First-principles data

Within PBEsol, Ga4Al2N4SbP [Cm] (+1.5% biaxial strain in the (100) plane) is found to have a density of electronic states g(E) within roughly 0.4 eV on either side of the Fermi level of 0.164 states/eV per atom, an energy relative to the unstrained structure of 5.316 meV atom⁻¹ and an average in-plane stress (σ_xx + σ_yy)/2 (tensile > 0) of 3.946 GPa. Within r²SCAN+rVV10, Ag2NiAl3 [P4/mmm] is found to have a volume of 14.5 Å³ per atom. CsMg4P2As [P4/mmm] was studied in optB88-vdW, where its electron effective mass equals 0.34 m0. Within PBEsol, LaIrRh [Imma] is found to have a resistivity ρ at 300 K of 39.7 μΩ cm. Zr2TiTe6 [P-3m1] was studied in BEEF-vdW, where its softest optical mode frequency at q = 0 (negative if unstable) equals 18.08 cm-1. SnSi2Ge3 [Imm2] was studied in PET-OMAD-S (machine-learned potential), where its heat of formation equals 0.04 eV per atom. SrAgO2 [P4/mmm] (+1.6% uniaxial strain along [001]) was studied in PBEsol, where its volume equals 14.7 Å³ per atom. TiWPtAl3 [Amm2] (-1% uniaxial strain along [010]) was studied in PET-MAD-S 1.6 (machine-learned potential), where its volume equals 15.1 Å³ per atom. Within vdW-DF3-opt2, ZrAu5P [P4/mmm] is found to have a theoretical electronic band gap of 0.00 eV. Within PET-OMat-S (machine-learned potential), InGa3PSb3 [Pmm2] (on the lattice of InAl3PSb3) (remark: without LO-TO splitting) is found to have an ω_max(Γ) of 287 cm-1. AlInGa4P2As4 [C222] was studied in PBEsol (remark: doubtful), where its mean high-frequency relative permittivity equals 12.18 and its mean long-wavelength refractive index equals 3.490. BaCu2P2 [P4/nmm] was studied in PBEsol, where its c33 equals 128.9 GPa, its c44 equals 76.80 GPa, its Poisson's ratio (Voigt–Reuss–Hill average) equals 0.258, its isotropic aggregate V_P equals 5.034 km s⁻¹, its polycrystalline shear wave velocity equals 2.877 km s⁻¹ and its θ_D^el equals 367.0 K. Li3HF2 [P-3m1] was studied in r2SCAN, where its volume equals 8.0 Å³ per atom. Within LDA, PdCu2 [I4/mmm] is found to have a density of electronic states g(E) within roughly 0.2 eV on either side of the Fermi level of 0.264 states/eV per atom and an average v_F of 8.941 10⁵ m/s. NbW2C [Cmcm] was studied in vdW-DF3-opt1, where its volume equals 13.3 Å³ per atom. KLuO2 [P63/mmc] was studied in PBEsol, where its heat of formation equals -2.84 eV per atom. Within SevenNet-l3i5 (machine-learned potential), CuCd2GaSe4 [I-4] (-3.6% biaxial strain in the (110) plane, other dimensions held) (remark: without LO-TO splitting) is found to have an ω_max(Γ) of 248 cm-1. Rb3Bi3Te2SSe3 [Cm] was studied in r2SCAN (remark: doubtful), where its harmonic mean of the directional hole effective masses equals 0.812 m0. MgZnO2 [Cmmm] (+0.5% biaxial strain in the (001) plane) was studied in PBEsol, where its theoretical minimum direct band gap equals 2.002 eV. Measurements on MgZnO2 (alloy, P63mc) find a band gap of 4.5 eV (film). BaPtCdSn2 [Imm2] was studied in optB88-vdW, where its volume equals 28.5 Å³ per atom. Within GFN1-xTB (tight binding), ZrPtSSe3 [Pm] (remark: doubtful: it relaxed to a cell whose proportions differ from the given one's by over 8%) is found to have a harmonic mean of the directional hole effective masses of 0.699 m0, an arithmetic mean of the Voigt and Reuss shear moduli of 19.81 GPa, a polycrystalline Young's modulus (Hill) of 52.78 GPa and a Poisson's ratio (Voigt–Reuss–Hill average) of 0.332. Within PET-OMat-S (machine-learned potential), Ti5VAu2 [P-4m2] is found to have an arithmetic mean of the Voigt and Reuss shear moduli of 72.54 GPa, a polycrystalline Young's modulus (Hill) of 185.7 GPa, a c11 of 257.7 GPa, a c12 of 78.93 GPa, a c13 of 83.08 GPa and a c33 of 261.1 GPa. BSeCl [Amm2] (-1% uniaxial strain along [010]) was studied in rVV10, where its energy relative to the unstrained structure equals 0.150 meV atom⁻¹ and its axial stress under uniaxial loading (tensile positive) equals -0.200 GPa. Within TASK, zinc blende gallium antimonide [F-43m] is found to have a theoretical minimum direct band gap of 0.722 eV. Experimentally, it has a band gap of 0.8 eV (80 K, optical absorption edge). Within r2SCAN, Nb6MoPt [Pm-3] is found to have a calculated density of 10.08 g/cc, a mean nearest-neighbor separation of 2.657 Å, a unit-cell parameter a of 5.190 Å and a mean bond length between the Mo site and its 12 nearest neighbours of 2.897 Å. Within vdW-DF-cx, TaS2 [P-3m1] (on the lattice of TaSe2) is found to have a density of electronic states g(E) within roughly 0.2 eV on either side of the Fermi level of 0.589 states/eV per atom and an average v_F of 4.702 10⁵ m/s. K4Cu4SeS3 [Imm2] (+2.4% biaxial strain in the (010) plane) was studied in DD-RSH-CAM, where its theoretical electronic band gap equals 2.09 eV. Mg4Cu3In [P4/mmm] was studied in r²SCAN+D3(BJ), where its density of electronic states g(E) within roughly 0.2 eV on either side of the Fermi level equals 0.256 states/eV per atom. Within r²SCAN+D3(BJ)-ATM, ordered LaPtI0.5Br0.5 [C2/m] (remark: doubtful) is found to have a harmonic mean of the directional hole effective masses of 0.979 m0. Within PET-MAD-S 1.6 (machine-learned potential), TiRh7 [Fm-3m] is found to have a volume of 13.8 Å³ per atom. ordered AgInTe0.5S1.5 [C2] was studied in MACE-MPA-0 (machine-learned potential) (remark: without LO-TO splitting), where its ω_max(Γ) equals 286 cm-1. Within r²SCAN+D3(BJ), ScTi5W2Zn4 [I4/mmm] is found to have a heat of formation of -0.21 eV per atom.